{"compound": "Mg5Zn6", "space_group": "Cmmm", "method": "DFT (r2SCAN)", "net magnetization [μ_B/atom]": 0.0}
{"compound": "MnRaPF", "space_group": "P4/nmm, tetragonal", "method": "hybrid DFT (HSE06)", "computed band-gap energy [eV]": 2.0}
{"compound": "ZnCdMg2S4", "space_group": "I-42m, tetragonal", "method": "r2SCAN+rVV10", "volumetric mass density [g/cm³]": 3.32, "decomposition energy ΔE_d (compound minus competing phases) [meV per atom]": 35, "cohesive energy of the solid [eV atom⁻¹]": 3.61}
{"compound": "BiIn2As", "space_group": "P-4m2, tetragonal", "method": "r2SCAN+rVV10", "bulk elastic modulus [GPa]": 47}
{"compound": "CuYSi2(110)", "space_group": "Cmcm, orthorhombic", "method": "DFT (r2SCAN)", "E_surf [J/m2]": 1.3}
{"compound": "In3Mg4(017)", "space_group": "Immm, orthorhombic", "method": "DFT (r2SCAN)", "WF [eV]": 3.8}
{"compound": "half-Heusler SnNiTi", "method": "r2SCAN+rVV10", "computed band-gap energy [eV]": 0.6}
{"compound": "AlSb(110)", "space_group": "F-43m, cubic", "method": "DFT (r2SCAN)", "ionization potential [eV]": 5.1, "expt.": "ionisation energy 5.22 eV ((110) face)"}
{"compound": "LiGe2Te3", "space_group": "Pnma, orthorhombic", "method": "hybrid DFT (HSE06)", "computed band-gap energy [eV]": 0.0}
{"compound": "1T-ZrTe2", "space_group": "P-3m1", "method": "rev-vdW-DF2", "volumetric mass density [g/cm³]": 6.44, "decomposition energy ΔE_d (compound minus competing phases) [meV per atom]": -52, "total density of states (TDOS) at E_F [per eV per atom]": 0.32, "expt.": "density 6.38 g/cm³"}
{"compound": "La2Pb4O7", "space_group": "P-1, triclinic", "system": "gap: HSE06, wavelength: 589, thickness: 500", "method": "r2SCAN with spin-orbit coupling, by independent particles and with the shift to HSE06's gap", "polarization anisotropy of the absorption onset with spin-orbit coupling [eV]": 0.23, "optical absorption coefficient at 589 nm including spin-orbit coupling [per μm]": 0, "maximum theoretical photovoltaic efficiency of a 500 nm thick absorber layer including spin-orbit coupling [%]": 2.5, "electronic part of the relative permittivity at the IPA level with spin-orbit effects": 4.87, "Abbe number with SOC": 12.8}
{"compound": "La4Ni2InB6", "space_group": "Cmmm", "method": "r2SCAN, with independent particles", "thin-film extinction coefficient (k) at λ = 248 nm": 2.04, "248 nm refractive index (RI) of the film": 1.71}
{"compound": "Y2CTe", "space_group": "R-3m", "system": "temperature: 300", "method": "Boltzmann equation in r2SCAN", "mean relative phonon linewidth at 300 K (r2SCAN) [%]": 2.4}
{"compound": "anti-Th3P4-type Y4Sb3", "method": "r2SCAN+rVV10, with independent particles", "thin-film extinction coefficient (k) at λ = 193 nm": 2.21, "193 nm refractive index (RI) of the film": 1.64, "thickness for OD 3 at 193 nm [nm]": 49}
{"compound": "InSbSe", "space_group": "P2_1/m, monoclinic", "method": "r2SCAN+rVV10 with the gap of HSE06, with independent particles", "maximum refractive index over all polarization directions at a wavelength of 1550 nm": 3.58}
{"compound": "hexagonal In2ZnS4", "space_group": "P3m1, trigonal", "method": "r2SCAN+rVV10", "net magnetization [μ_B/atom]": 0.0}